Simulation summary

With r²SCAN, we obtain for GeSi2O6 (C222, #21) (+3.6% biaxial strain in the (100) plane) a cell volume per atom of 15.0 Å³ per atom.
With MACE-MPA-0 (machine-learned potential), we obtain for Ca2TiReO6 (Fm-3m, #225) a cell volume per atom of 12.1 Å³ per atom.
Calculations on Fe4SnSi3 (R3, #146) (+1% uniaxial strain along [0001]) with SevenNet-0 (machine-learned potential) yield a cell volume per atom of 12.6 Å³ per atom.
With r²SCAN, we obtain for CuCd2GaS4 (I-42m) (-3.6% biaxial strain in the (100) plane) a cell volume per atom of 21.2 Å³ per atom.
With r2SCAN+D3(BJ), we obtain for In2GaSe4 (P3m1, #156) a cell volume per atom of 27.2 Å³ per atom.
Calculations on FeCoB2 (P21/m) with MACE-MPA-0 (machine-learned potential) yield a cell volume per atom of 7.8 Å³ per atom.
With MACE-MPA-0 (machine-learned potential), we obtain for TiVSi2 (Pmm2, #25) (+1.2% biaxial strain in the (010) plane) a cell volume per atom of 13.8 Å³ per atom.
Calculations on cubic barium zirconate (Pm-3m, #221) (-1% biaxial strain in the (111) plane) with GGA-PBE yield a cell volume per atom of 14.9 Å³ per atom. Experimentally, unstrained BaZrO3 (Pm-3m) has a volume of 14.73 Å³/atom (diffraction).
Calculations on GdNi (Cmcm, #63) (-3.6% uniaxial strain along [001]) with MACE-MPA-0 (machine-learned potential) yield a cell volume per atom of 20.6 Å³ per atom. As measured, unstrained GdNi (Cmcm) has a volume of 20.62 Å³/atom (diffraction).
Calculations on Cu3Te2 (P4mm, #99) (+4.5% biaxial strain in the (001) plane) with PET-OMat-S (machine-learned potential) yield a cell volume per atom of 20.6 Å³ per atom.
With GFN1-xTB (tight binding), we obtain for SnSi3 (P3m1, #156) (+3.6% uniaxial strain along [1-100]) a cell volume per atom of 24.5 Å³ per atom.
With r2SCAN+SOC, we obtain for HgIn (R-3m) a cell volume per atom of 25.2 Å³ per atom. As measured, it has a volume of 24.25 Å³/atom (diffraction).